DFT results

monoclinic In3GaP4 in Cm by r²SCAN → lattice parameter a 15.18 Å, lattice constant b 4.083 Å, c-axis lattice parameter 7.080 Å, density ρ 4.596 g/cm³, mean NN distance 2.461 Å, conventional unit-cell parameter β 117.6 degrees
Mn2Ga2Ge in P-4c2 by PBE → lattice parameter a 5.877 Å, c-axis lattice parameter 8.753 Å
WZ InP by PBEsol → lattice parameter a 4.148 Å, c-axis lattice parameter 6.810 Å, density ρ 4.771 g/cm³, mean NN distance 2.543 Å [lab value: InP (P63mc): a = 4.142, c = 6.801 Å (nanostructure, X-ray diffraction); InP (cubic, F-43m): density 4.79 g/cm³]
MgZnO2 in P3m1, -1% biaxial strain in the (0001) plane by LDA → lattice parameter a 3.195 Å, c-axis lattice parameter 15.43 Å, density ρ 4.444 g/cm³, mean NN distance 1.944 Å, shortest Zn nearest-neighbour distance 1.946 Å, distance from Zn to its farthest first-shell neighbor 1.961 Å